Computed values

PET-OMat-S (machine-learned potential) predicts that α-zirconium monosilicide (Pnma, #62) (biaxially strained by +1.5% in the (001) plane) has an E_strain of 6.672 meV per atom and a ⟨σ_∥⟩ (tension positive) of 3.945 GPa.

DFT-PBE gives SnO2 (stannic oxide) (P3221, #154) a theoretical E_g of 1.80 eV. Experimentally, SnO2 (phase not stated) has a band gap of 3.5 eV (before swift heavy ion irradiation).

DFT-PBEsol predicts that C (carbon) (Fd-3m, #227) has an a of 3.555 Å, a ρ_calc of 3.551 g/cm^3 and a nearest-neighbor distance averaged over all atoms of 1.539 Å. In the lab, C (Fd-3m) shows a = 3.57 Å (diamond, natural diamond) and a density of 3.52 g/cm³ (diamond, 300 K).

DFT-PBEsol predicts that 39R-SiC (R3m) (-3% biaxial strain in the (11-20) plane) has a cell parameter along the c axis of 95.22 Å, a ρ_calc of 3.381 g/cm^3, a nearest-neighbor distance averaged over all atoms of 1.846 Å, a shortest C nearest-neighbour distance of 1.845 Å, a longest C–neighbour distance in the first coordination sphere of 1.869 Å and an ε_⊥ (normal to the (11-20) plane) of 1.319 %. Experimentally, unstrained SiC (33R, R3m) has a = 3.073, c = 82.96 Å. Experimentally, unstrained SiC (mixed 4H and 6H, P63mc) has a density of 3.21 g/cm³ (ceramic, sintered with 1.5 wt% C added, about 0.6 wt% O in powder).

LAK gives ordered CdS0.5Se0.25Te0.25 (Cmmm, #65) (remark: doubtful: it includes the strain energy of another functional's geometry) a formation enthalpy of -0.55 eV/atom.

optB88-vdW gives Co1 Pd3 (P-6m2, #187) (2 GPa) a DOS at the Fermi level of 1.304 states/eV per atom, an electron spin polarization in an energy window around E_F of -33.05 % and a largest atomic spin magnetic moment of 1.890 Bohr magnetons. In experiments on Co1 Pd3 (alloy, Fm-3m) at ambient pressure, the ordered moment is 2 μB (for Co, neutron diffuse scattering).

DFT-PBE gives B4 Mn1 Sc1 (Pbam, #55) an a of 5.783 Å, a b of 11.17 Å and a cell parameter along the c axis of 3.257 Å.

PBE+D3 gives a sheet of As4S3Se3 (remark: doubtful) an ionization energy of 5.46 eV.

WC predicts that wurtzite AlP (P63mc) has a conduction-band effective mass of 0.32 mₑ.

DFT (r2SCAN) gives ordered PbS0.2Se0.8 (Immm, #71) (remark: doubtful) a conduction-band effective mass of 0.16 mₑ.

PBE0@PBE predicts that ordered In0.5Al0.5Se (Cm, #8) (-1% [100] uniaxial strain) has a theoretical smallest direct gap of 2.609 eV.

r2SCAN+rVV10 gives Ge1 O6 Sr2 V1 (P-3m1, #164) a magnetic moment of 0.10 μB per atom.